Calculated properties

rhombohedral SrCaIrRh3 (R3m) was studied in r2SCAN, where its atomic volume equals 18.4 Å^3/atom.
monoclinic Au2Cu2Al3InTe8 (C2) was studied in r2SCAN, where its atomic volume equals 29.4 Å^3/atom.
rhombohedral Pb4SnSSe4 (R3m) was studied in r2SCAN, where its atomic volume equals 28.4 Å^3/atom.
Na2GaAlO4 (I-4) was studied in r2SCAN, where its atomic volume equals 12.5 Å^3/atom.
In experiments on K2OsBr6 (Fm-3m), the volume is 30.35 Å³/atom (diffraction). monoclinic dipotassium hexabromoosmate (C2/m) was studied in PBEsol, where its atomic volume equals 29.5 Å^3/atom.
monoclinic Nb2TiC3 (C2/m) was studied in r2SCAN, where its atomic volume equals 10.9 Å^3/atom.
Within PBEsol, orthorhombic BaSr3O4 (Amm2) (remark: doubtful: two programs disagree under PBEsol) is found to have an atomic volume of 23.3 Å^3/atom.
Within GAM, MgZn3SeTe3 (Pmm2) is found to have an atomic volume of 30.5 Å^3/atom.
Within rVV10, In7GaSe8 (Cm) is found to have an atomic volume of 30.0 Å^3/atom.
Y2Ir6Al3B (P-6m2) was studied in r2SCAN, where its atomic volume equals 16.1 Å^3/atom.
monoclinic Ru8Si3Ge (Pm) was studied in BEEF-vdW, where its atomic volume equals 13.5 Å^3/atom.
monoclinic Sc3Ag3Te2Se4 (C2/m) was studied in r2SCAN, where its atomic volume equals 23.4 Å^3/atom.
Experimentally, RbCaH3 (Pm-3m) has a volume of 18.80 Å³/atom (diffraction). Within PET-OMat-S+D3(BJ) (machine-learned potential), RbCaH3 (Pm-3m) is found to have an atomic volume of 17.9 Å^3/atom.
Within r2SCAN, monoclinic SrLaF5 (C2/c) is found to have an atomic volume of 15.0 Å^3/atom.
orthorhombic Al7BSb8 (Imm2) was studied in PET-OMat-S (machine-learned potential), where its atomic volume equals 30.2 Å^3/atom.
Within HSE06, orthorhombic SnPtO4 (Cmmm) is found to have an atomic volume of 11.4 Å^3/atom.